First-principles data

According to r2SCAN, CsAu2As [Cmcm] has a lattice parameter a of 4.755 angstrom, a lattice parameter b of 14.80 angstrom, a c-axis lattice parameter of 7.608 angstrom, a mass density of 7.465 g/cm3 and a mean nearest-neighbour distance of 2.758 angstrom.

According to r2SCAN+D3(BJ), orthorhombic TaPtTe₅ [Cmcm, #63] has a lattice parameter a of 3.743 angstrom, a lattice parameter b of 13.51 angstrom, a c-axis lattice parameter of 15.50 angstrom, a mass density of 8.595 g/cm3, a mean nearest-neighbour distance of 2.717 angstrom and a shortest center-to-vertex distance in the Ta coordination polyhedron of 2.829 angstrom.

At the r2SCAN+D3(BJ) level, C5H4N2O2 [P21/m] (at 4 GPa) shows a lattice parameter a of 5.634 angstrom, a lattice parameter b of 5.510 angstrom, a c-axis lattice parameter of 7.311 angstrom, a mass density of 1.942 g/cm3, a mean nearest-neighbour distance of 1.156 angstrom and a shortest center-to-vertex distance in the C coordination polyhedron of 1.072 angstrom. When C5H4N2O2 (P21/m) is measured, a = 6.008, b = 6.352, c = 7.483 Å (single crystal, 293 K, single-crystal X-ray diffraction, on the paper's own axes).

At the r2SCAN level, Ta4VW [Pmmm] shows a lattice parameter a of 3.225 angstrom, a lattice parameter b of 6.454 angstrom, a c-axis lattice parameter of 9.757 angstrom, a mass density of 15.67 g/cm3 and a mean nearest-neighbour distance of 2.774 angstrom.

At the r2SCAN+D3(BJ) level, C16H6S6 [C2/c] (at 6 GPa) shows a lattice parameter a of 32.59 angstrom, a lattice parameter b of 3.477 angstrom, a c-axis lattice parameter of 10.34 angstrom, a mass density of 2.259 g/cm3, a mean nearest-neighbour distance of 1.325 angstrom and a shortest center-to-vertex distance in the S coordination polyhedron of 1.710 angstrom. Experimentally, C16H6S6 (C2/c) has a = 33.689, b = 3.883, c = 11.105 Å (160 K, X-ray diffraction, on the paper's own axes).

At the r2SCAN+D3(BJ) level, tetragonal Ni₅AlSe₂ [I4/mmm, #139] (biaxial ε_∥ = +1.5%, (001) plane) shows a lattice parameter a of 3.591 angstrom, a c-axis lattice parameter of 17.83 angstrom, a mass density of 6.913 g/cm3, a mean nearest-neighbour distance of 2.349 angstrom, a shortest center-to-vertex distance in the Al coordination polyhedron of 2.485 angstrom and a largest Al–ligand distance in the first coordination shell of 2.539 angstrom.

At the r2SCAN+D3(BJ) level, triclinic C₈H₇BrO₂ [P1̄, #2] (biaxial ε_∥ = +2%, (001) plane) shows a lattice parameter a of 7.218 angstrom, a lattice parameter b of 7.807 angstrom, a c-axis lattice parameter of 7.649 angstrom, a mass density of 1.864 g/cm3, a mean nearest-neighbour distance of 1.186 angstrom and a shortest center-to-vertex distance in the C coordination polyhedron of 1.081 angstrom. Experimentally, C8H7BrO2 (P-1) has a = 7.11, b = 7.747, c = 7.835 Å (single crystal, 173 K, single-crystal X-ray diffraction, on the paper's own axes).

At the PBEsol level, tetragonal Fe₂CoNi [P4/mmm, #123] (biaxial ε_∥ = -3%, (110) plane) shows a lattice parameter a of 2.864 angstrom, a c-axis lattice parameter of 5.147 angstrom, a mass density of 9.031 g/cm3, a mean nearest-neighbour distance of 2.355 angstrom, a shortest center-to-vertex distance in the Fe coordination polyhedron of 2.354 angstrom and a largest Fe–ligand distance in the first coordination shell of 2.864 angstrom.